According to r²SCAN+rVV10, YCaSi2Te6 in R3, rhombohedral has a volume of 32.5 Å³/atom.
According to DFT-r2SCAN, Zn2Ag13 in P-1, triclinic has a density of 9.86 g/cm³, an energy above competing phases of 48 meV/atom, a cohesive energy of 2.65 eV/atom and a states at Fermi level of 0.28 per eV per atom.
According to DD-RSH-CAM with spin-orbit coupling, Mg2Ca3Te5 in P6_3/mmc, hexagonal has a calculated excess of the least direct gap over the band gap by DD-RSH-CAM of 0.67 eV.
According to DFT-r2SCAN, PbAuPd2 in P4/mmm, tetragonal has a magnetic moment of 0.00 μB/atom.
According to DFT-r2SCAN, Zr5Bi2O13 in P-1, triclinic has a volume of 12.5 Å³/atom.
At the r²SCAN+rVV10 level, VO2Cl in P4/n shows a density of 2.82 g/cm³, an energy above competing phases of 43 meV/atom and a cohesive energy of 5.11 eV/atom. As measured, VO2Cl (phase not stated) has a density of 2.29 g/cm³ (293 K, pycnometry).
At the DFT-r2SCAN level, Au8Sc6SrKGe8 in P3m1, trigonal (remark: the magnetic order is undecided) shows a largest atomic moment of 0.16 μB, a magnetisation of 0.02 T and a size of the spin polarisation at Fermi level of 13 %.
At the DFT-r2SCAN level, Bi4CaO9 in P2/c, monoclinic shows a bulk modulus of 82 GPa.
According to r²SCAN+rVV10, Cs2Ru8Ir4Al7Ge3Si2 in I4/mmm has a formation energy of -0.62 eV/atom.
According to r²SCAN+rVV10, NbCuRb2Te4 in Fddd, orthorhombic has a density of 4.81 g/cm³, an energy above competing phases of 0 meV/atom and a cohesive energy of 3.60 eV/atom.
At the PBEsol ΔSCF, scaled to measurement level, RbGdO2 in R-3m shows an estimated energy of Ce³⁺'s lowest 4f-5d absorption of 2.37 eV.
At the r²SCAN+rVV10 level, La4Cu2O in I4/mmm shows an elongation of the equilibrium shape of 1.04, a flatness of the equilibrium shape of 1, a share of the equilibrium shape on its main form of face of 28 %, a mean surface energy of the equilibrium shape of 1.04 J/m², a formation energy of a 5 nm particle of -0.730 eV per atom and a sphericity of the equilibrium shape of 0.97.